Relaxed structures from a DFT study of 2H-MoS2 (P63/mmc) with I on 6.25% of the S sites (2.3×10²¹ cm⁻³); bulk layered crystal, periodic array of neutral dopants, at the undoped r2SCAN+rVV10 lattice

They can include metastable forms, forms that only their symmetry keeps from distorting, and reference structures, such as a clean host or a free molecule. Many lattices were held, and may come from another functional.

A doped cell (Mo8S15I), relaxed in r2SCAN+rVV10 on the undoped crystal's lattice:
{"group": "P3m1", "cell": {"a": 6.346, "c": 12.436}, "sites": [["I", "1b", "1/3", "2/3", 0.407], ["Mo", "1a", 0, 0, 0.2427], ["Mo", "1b", "1/3", "2/3", 0.7542], ["Mo", "3d", 0.3329, 0.1665, 0.7551], ["Mo", "3d", 0.5039, 0.0078, 0.2418], ["S", "1a", 0, 0, 0.629], ["S", "1a", 0, 0, 0.8802], ["S", "1b", "1/3", "2/3", 0.1217], ["S", "3d", 0.0007, 0.5004, 0.88], ["S", "3d", 0.3335, 0.1667, 0.3677], ["S", "3d", 0.334, 0.167, 0.1163], ["S", "3d", 0.5011, 0.0022, 0.6299]]}
